{"formula": "beta-Si3N4", "case": "-1.5% biaxial strain in the (10-10) plane", "xc": "PET-OMAD-S (machine-learned potential)", "volume [Å³ per atom]": 10.3, "measured": "unstrained Si3N4 (P63/m): volume = 10.39 Å³/atom (200 K, diffraction)"}
{"formula": "niobium tungsten vanadium oxide (NbWV2O8)", "sg": "Cmm2", "case": "no spin", "xc": "PBEsol", "volume [Å³ per atom]": 10.5}
{"formula": "yttrium indium nitride (Y5InN6)", "sg": "C2/m", "xc": "LDA", "volume [Å³ per atom]": 13.7}
{"formula": "FeCo7 intermetallic", "sg": "Pmm2", "xc": "MACE-MPA-0 (machine-learned potential)", "volume [Å³ per atom]": 11.0}
{"formula": "W4S3Se5", "sg": "P3m1", "xc": "GFN1-xTB (tight binding)", "volume [Å³ per atom]": 18.1}
{"formula": "zirconium titanium oxide (ZrTiO4)", "sg": "Cmmm", "case": "+1.5% uniaxial strain along [001]", "xc": "LDA", "volume [Å³ per atom]": 11.3}
{"formula": "barium titanium zirconium oxide (Ba3Ti2ZrO9)", "sg": "Cmmm", "case": "-2.4% biaxial strain in the (001) plane", "xc": "r2SCAN", "volume [Å³ per atom]": 13.0}
{"formula": "gallium aluminum antimonide (GaAlSb2)", "sg": "P3m1", "xc": "RPBE", "volume [Å³ per atom]": 30.9}
{"formula": "WSiC2", "sg": "P3m1", "xc": "PBEsol", "volume [Å³ per atom]": 11.5}
{"formula": "tantalum niobium nitride (TaNbN2)", "sg": "P-6m2", "case": "+1% uniaxial strain along [0001]", "xc": "PBE", "volume [Å³ per atom]": 11.0}
{"formula": "BaSrHfTiO6", "sg": "Pmmm", "case": "+0.75% uniaxial strain along [001]", "xc": "PBE", "volume [Å³ per atom]": 13.7}
{"formula": "zinc-blende ZnS", "case": "+2.4% biaxial strain in the (001) plane", "xc": "PBE", "volume [Å³ per atom]": 20.7, "measured": "unstrained ZnS (F-43m): volume = 19.84 Å³/atom (diffraction)"}
{"formula": "yttrium scandium nitride (Y2Sc5N7)", "sg": "R-3m", "xc": "PBEsol", "volume [Å³ per atom]": 12.1}
{"formula": "gamma-Ge3N4", "case": "at 6 GPa", "xc": "PET-MAD-S 1.6 (machine-learned potential)", "volume [Å³ per atom]": 9.6}
{"formula": "CdZn2Sn intermetallic", "sg": "F-43m", "xc": "PBEsol", "volume [Å³ per atom]": 19.8}
{"formula": "In6NAs5", "sg": "P3m1", "xc": "MACE-MPA-0 (machine-learned potential)", "volume [Å³ per atom]": 27.2}